| Crystal | Symmetry | System | Method | Remark | Result | measured |
|---|---|---|---|---|---|---|
| TiAlSb | P4/nmm | - | r²SCAN | - | electron-phonon resistivity at 300 K 37.9 uOhm cm | - |
| AgPdH3 | P63/mmc | - | HSE | without LO-TO splitting | ω$_{max}$(Γ) 1440 cm^-1 | - |
| MgZnSeTe | I2$_1$2$_1$2$_1$, no. 24 | at 8 GPa | DFT-LDA | - | volume 23.8 Å³ per atom | - |
| MoSi2-type Ti$_2$Pd | I4/mmm, no. 139 | -4.5% (100) biaxial strain, out-of-plane dimension fixed | r²SCAN | - | lowest ω$_{opt}$(Γ) (< 0 if imaginary) 181.6 cm^-1 | - |
| In$_3$Al$_2$AsSb$_4$ | R3m, no. 160 | at the lattice parameters of In$_3$Ga$_2$AsSb$_4$ | HSE | - | calculated band-gap energy 0.27 eV | - |
| Ca$_2$LaNbO$_6$ | R3, no. 146 | - | r2SCAN+rVV10 | doubtful | average electron effective mass 2.81 m0 | - |
| Sr2CuO3 | Immm | - | PET-MAD-S 1.6 (machine-learned potential) | - | volume 14.5 Å³ per atom | volume = 14.54 Å³/atom (diffraction) |
| SrTiIrGa | F$\bar{4}$3m, no. 216 | - | GGA-PBEsol | - | lowest ω$_{opt}$(Γ) (< 0 if imaginary) 118.9 cm^-1; optical anisotropy Δn (n$_e$ − n$_o$) 0.000 | - |
| Cu$_2$GaBS$_4$ | I$\bar{4}$2m, no. 121 | - | N12-SX | - | calculated lowest direct band-gap energy E$_{dir}$ 1.921 eV | - |
| dhcp Pd | - | uniaxially strained by -0.8% along [11$\bar{2}$0] | r²SCAN | - | lattice parameter a 2.760 Å; lattice constant c 9.113 Å; volumetric mass density 11.84 g/cm^3; mean nearest-neighbour distance 2.732 Å; shortest Pd–X distance (X in the first shell) 2.732 Å; first-shell Pd bond distance (max.) 2.783 Å | unstrained Pd (Fm-3m): density = 12.02 g/cm³ (wrought metal) |
| RbSiH2 | C2 | - | GGA-PBEsol | - | static relative permittivity 5.9 | - |
| L10 IrMn | P4/mmm, no. 123 | shear strain of +1.8% between the [110] and [001] directions | HSE | - | magnetization M 0.00 μ_B/atom | - |
| CuAl2-type FeGe$_2$ | - | uniaxially strained by -0.8% along [001] | r²SCAN | without LO-TO splitting | ω$_{max}$(Γ) 321 cm^-1 | - |
| BaSr$_3$Co$_2$Pd$_2$N$_2$ | Fmmm, no. 69 | - | SevenNet-0 (machine-learned potential) | - | volume 21.8 Å³ per atom | - |
| RbAg$_2$AuS$_2$ | C2/m, no. 12 | - | r2SCAN+rVV10 | - | orientationally averaged effective hole mass (harmonic average) 0.505 m0 | - |
| AlGa3P2Sb2 | Pm | - | DFT-LDA | doubtful: the gap is so narrow that the bands may be inverted | average electron effective mass 0.09 m0 | - |
| LaScS$_3$ | Cmcm, no. 63 | at the lattice parameters of LaYS$_3$ | DD-RSH-CAM | - | calculated lowest direct band-gap energy E$_{dir}$ 2.322 eV | - |
| CoTe | P6$_3$/mmc, no. 194 | - | r²SCAN | - | volume 17.2 Å³ per atom | - |
| AuAg | I41/amd | - | r2SCAN+SOC | - | volume 17.3 Å³ per atom | - |
| Lu$_4$Al$_3$N$_7$ | R3m, no. 160 | - | PET-OMat-S (machine-learned potential) | - | Hill-averaged shear modulus G$_H$ 116.7 GPa; Young's modulus (Voigt–Reuss–Hill average) 291.9 GPa; C11 363.4 GPa; C12 135.9 GPa; C13 79.55 GPa; C33 434.5 GPa | - |
| Cu$_2$ZnSiS$_2$Se$_2$ | Fmm2, no. 42 | - | BLYP | - | volume 21.4 Å³ per atom | - |
| ScRuPtSn | I-4m2 | - | HSE | - | DOS near E$_F$ (about ±0.2 eV) 0.205 states/eV per atom; Fermi-surface average of v$_F$ 9.400 10⁵ m/s | - |
| GeSe | Cmcm, no. 63 | - | r2SCAN+rVV10 | - | formation energy -0.21 eV atom⁻¹ | GeSe (Pnma): formation enthalpy = -50.3 kJ/mol (298.15 K, fluorine combustion calorimetry) |
| NaSrLaBr$_6$ | P3, no. 143 | - | evGW@r2SCAN | - | calculated lowest direct band-gap energy E$_{dir}$ 7.078 eV | - |